Q: What does DFT (PBEsol) give for HfNbN2 (P4/mmm)?
A: The density of states within about 0.2 eV of the Fermi level is 0.414 states/eV per atom and the mean Fermi velocity is 8.888 10⁵ m/s.

Q: What does DFT (r2SCAN) give for ordered Sc<sub>0.25</sub>Al<sub>0.75</sub>N (Pm-3m)?
A: The calculated band gap is 2.58 eV.

Task: estimate the WC result for Li7 O6 Ta1 (R3) ([1-100] axis strained uniaxially by +1.5%).
Answer: calculated smallest direct gap 4.638 eV

Q: What does DFT (PBEsol) give for Co3 Pt2 Si10 (I4/mmm) ((100) biaxial strain, ε<sub>∥</sub> = -1.5%, ε<sub>⊥</sub> = 0)?
A: The density of states within about 0.4 eV of the Fermi level is 0.225 states/eV per atom, the energy relative to the unstrained cell is 8.355 meV/atom and the mean in-plane stress, positive in tension is -6.717 GPa.

Q: What does PET-OMat-S (machine-learned potential) give for Au1 In1 Sn3 (Cc)?
A: The energy of formation is -0.11 eV per atom.

Q: What does DFT (r2SCAN) give for palladium (Fm-3m)?
A: The volume is 14.9 Å³ per atom.
Experimentally, Pd (Fm-3m) has a volume of 14.75 Å³/atom (diffraction).

Task: estimate the DFT (PBEsol) result for Sc3CoB2C2 (Imm2).
Answer: energy of formation -0.39 eV per atom

Q: What does PET-OMat-S (machine-learned potential) give for ordered CdS<sub>0.2</sub>Te<sub>0.8</sub> (R3m)?
A: The energy of formation is -0.47 eV per atom.

Q: What does hybrid DFT (HSE06) give for TiO2(B) (C2/m) (at 4 GPa)?
A: The calculated smallest direct gap is 4.581 eV.
In experiments on TiO2 (anatase, I41/amd) at ambient pressure, the smallest direct gap is 3.5 eV.

Task: estimate the DFT (PBE) result for B2 nickel monoaluminide (-1.6% equibiaxial strain in (111)).
Answer: volume 11.8 Å³ per atom
As measured, unstrained NiAl (Pm-3m) has a volume of 11.96 Å³/atom (diffraction).

Task: estimate the DFT (PBE) result for Al2 Co1 Cu1 (P4/mmm) ([001] axis strained uniaxially by -1.5%).
Answer: net moment 0.12 μB per atom

Q: What does DFT (r2SCAN) give for Cd1 Hg1 S5 Zn3 (R3m) (-1.6% equibiaxial strain in (0001))?
A: The volume is 21.4 Å³ per atom.

Q: What does HSE06@PBE give for Ag1 Br2 K1 (P-3m1)?
A: The calculated band gap is 3.57 eV.

Task: estimate the mBJ result for yttrium orthoaluminate (Imma) (at 2 gigapascals).
Answer: calculated smallest direct gap 5.678 eV

Task: estimate the PBE+U result for Bi2 Fe1 O6 Ru1 (P4/mmm) (at 8 gigapascals).
Answer: density of states within about 0.2 eV of the Fermi level 0.340 states/eV per atom, spin polarisation near the Fermi level -26.02 % and largest spin moment on one atom 4.277 μB

Task: estimate the DFT (PBEsol) result for lithium tantalate (P4/mbm).
Answer: calculated band gap 2.40 eV
In the lab, LiTaO3 (R3c) shows a band gap of 4.7 eV.

Task: estimate the DFT (PBE) result for PtAgCuAl (Pmmm).
Answer: density of states within about 0.2 eV of the Fermi level 0.379 states/eV per atom

Task: estimate the RPBE result for cubic strontium titanate (Pm-3m).
Answer: calculated band gap 1.89 eV
In the lab, it shows a band gap of 3.3 eV (cubic perovskite, indirect, approximate).

Task: estimate the DFT (LDA) result for Mn3 Ni1 Te4 (C2/m).
Answer: volume 18.0 Å³ per atom

Q: What does rev-vdW-DF2 give for 2H-tungsten ditelluride?
A: The bulk modulus is 37 GPa.

Task: estimate the GFN1-xTB (tight binding) result for ZrTi3O8 (P2/m) (-2% biaxial strain in the (010) plane).
Answer: volume 9.6 Å³ per atom

Task: estimate the DFT (PBEsol) result for Li4 Nb1 O4 (I4/m).
Answer: lattice constant a 7.629 Å, lattice constant c 3.259 Å, density 3.233 g/cm³, mean distance to the nearest neighbour 1.923 Å, shortest distance from Li to its first shell of neighbours 1.921 Å and longest distance from Li to its first shell of neighbours 2.043 Å

Q: What does PBE+D3(BJ) give for Hf1 Se1 Te1 (P2/m) ([100] axis strained uniaxially by -2.4%)?
A: The volume is 26.1 Å³ per atom.

Task: estimate the DFT (PBE) result for PdPtGeSi (Pm) (at 10 GPa).
Answer: volume 15.1 Å³ per atom

Task: estimate the SCAN result for Hf3 N5 Nb2 (R-3m) (at 12 gigapascals).
Answer: density of states within about 0.2 eV of the Fermi level 0.320 states/eV per atom

Q: What does MACE-MPA-0 (machine-learned potential) give for Mo1 Si6 W2 (C222) (+1.5% equibiaxial strain in (001))?
A: The energy relative to the unstrained cell is 9.311 meV/atom and the mean in-plane stress, positive in tension is 7.100 GPa.

Task: estimate the MACE-MPA-0+D3(BJ) (machine-learned potential) result for ordered LaCl<sub>1.5</sub>I<sub>1.5</sub> (Amm2) ([100] axis strained uniaxially by +1.5%).
Answer: volume 32.1 Å³ per atom

Task: estimate the TPSS result for HgMg3S2Se2 (P3m1) (-1% biaxial strain in the (11-20) plane).
Answer: energy relative to the unstrained cell 1.135 meV/atom and mean in-plane stress, positive in tension -0.687 GPa

Q: What does HSE06@PBE give for a nanosheet of S1 Sb2 Te2 (in-plane ε<sub>xx</sub> = ε<sub>yy</sub> = +0.75%)?
A: The calculated band gap is 1.19 eV.

Q: What does PBE0@PBE give for gallium(II) sulfide (R3m) ([0001] axis strained uniaxially by +2.4%)?
A: The calculated smallest direct gap is 3.353 eV.
Measurements on unstrained GaS (P63/mmc) find a smallest direct gap of 3.05 eV.

Task: estimate the AM05 result for NbN (P63/mmc) (on the lattice of HfN) (remark: doubtful).
Answer: mean Fermi velocity 4.980 10⁵ m/s

Q: What does DFT (PBEsol) give for CrFePd6 (I4mm)?
A: The density of states within about 0.2 eV of the Fermi level is 1.000 states/eV per atom, the spin polarisation near the Fermi level is 23.24 % and the largest spin moment on one atom is 3.169 μB.